Computed values

* orthorhombic In2SnO5 (space group #62), (011)-oriented surface: r²SCAN surface formation energy 1.2 J/m^2
* cubic Co16ZnSi15 (space group #225): r²SCAN bulk modulus B0 235 GPa
* CaSiO3 (space group I4/mcm): HSE06 volume 9 Å³/atom [measured: CaSiO3 (P-1): volume = 13.26 Å³/atom (diffraction)]
* CdGa4Sb4Se (space group R3m), (11-20) surface: r²SCAN surface formation energy 0.5 J/m^2
* rhombohedral Y3MoO6 (space group #148): HSE06 largest atom-resolved magnetic moment 1.76 μ_B, saturation magnetization 0.00 T, energy change from FM to the most stable non-FM ordering -2 meV per magnetic atom
* Heusler Co2FeSn (space group #225): r²SCAN bulk modulus B0 182 GPa
* triclinic BaVO3 (space group #1): r²SCAN+U bulk modulus B0 121 GPa
* tetragonal Nd2CoSb4 (space group #115), (102)-oriented surface: r²SCAN+rVV10 surface formation energy 1.0 J/m^2
* CuCd3AlTe5 (space group C2221): r²SCAN+rVV10 enthalpy of formation -0.5 eV/atom
* rhombohedral NaBiTe2 (space group #166): r²SCAN+rVV10 G-modulus 19 GPa, modulus of elasticity in tension 48 GPa
* Hf5CuPb3 (space group P63/mcm), (10-10) surface: r²SCAN non-dissociative H2O adsorption energy with the r2SCAN functional -0.89 eV
* monoclinic Ag2PbHgTe3S (space group #8), (010)-oriented surface: RPBE (remark: relaxed again to a volume 10% larger than its try's) DFT (RPBE) adsorption energy for H* 0.54 eV
* InZr3N2 (space group P-6m2): r²SCAN net magnetic moment μ 0.0 μB/atom
* pyrite-type magnesium peroxide, point defect P_{O}: r²SCAN, against HSE06's band edges acceptor level above the VBM 2.17 eV, ionization energy of the deepest defect level, measured from the nearer band edge 2.17 eV, defect-related photoluminescence (PL) peak energy 2.94 eV, classical barrier for nonradiative carrier capture 1.75 eV
* La3Mn4Sn4 (space group Immm), (101) surface, slab: large: RPBE DFT (RPBE) adsorption energy for N* -1.81 eV, DFT (RPBE) adsorption energy for O* -2.12 eV, ΔE_N* − ΔE_O* (RPBE) 0.307 eV
* Y4BiSe2 (space group Cmcm), neutral Se vacancy: r²SCAN+rVV10 net magnetic moment of the vacancy supercell relative to the pristine supercell 0.00 μ_B